{"compound": "Ti5CN4", "space_group": "R-3m", "experiment": "TiC0.2N0.8 (alloy, Fm-3m): linear thermal expansion coefficient 9.28 10⁻⁶/K (298 to 1273 K, high-temperature powder XRD)", "method": "a learned potential, quasi-harmonic to first order, on a structure that the potential relaxed and DFT didn't", "mean linear thermal expansivity at 300 K calculated with a machine-learned force field (MLFF) [ppm/K]": 6.6, "mean linear thermal expansion coefficient from 300 to 1000 K predicted by a machine-learning potential [ppm/K]": 8.2, "Grüneisen parameter γ at 300 K (MLIP)": 1.82, "αV KT (300 K, ML potential) [MPa/K]": 5.65, "a-axis CTE at 300 K (MLIP) [ppm/K]": 6.6, "linear thermal expansion coefficient along the b axis at 300 K from a machine-learned potential [ppm/K]": 6.6}
{"compound": "Ti3SiO", "space_group": "Cmcm", "method": "a learned potential, quasi-harmonic to first order, on a structure that the potential relaxed and DFT didn't", "mean linear thermal expansivity at 300 K calculated with a machine-learned force field (MLFF) [ppm/K]": 8.1, "mean linear thermal expansion coefficient from 300 to 1000 K predicted by a machine-learning potential [ppm/K]": 9.4, "Grüneisen parameter γ at 300 K (MLIP)": 1.61, "αV KT (300 K, ML potential) [MPa/K]": 4.24, "a-axis CTE at 300 K (MLIP) [ppm/K]": 8.6, "linear thermal expansion coefficient along the b axis at 300 K from a machine-learned potential [ppm/K]": 8.8}
{"compound": "MnNi3", "space_group": "Pm-3m", "method": "a learned potential, quasi-harmonic to first order, on a structure that the potential relaxed and DFT didn't", "mean linear thermal expansivity at 300 K calculated with a machine-learned force field (MLFF) [ppm/K]": 12.0, "mean linear thermal expansion coefficient from 300 to 1000 K predicted by a machine-learning potential [ppm/K]": 12.8, "Grüneisen parameter γ at 300 K (MLIP)": 1.76, "αV KT (300 K, ML potential) [MPa/K]": 5.92, "a-axis CTE at 300 K (MLIP) [ppm/K]": 12.0, "linear thermal expansion coefficient along the b axis at 300 K from a machine-learned potential [ppm/K]": 12.0}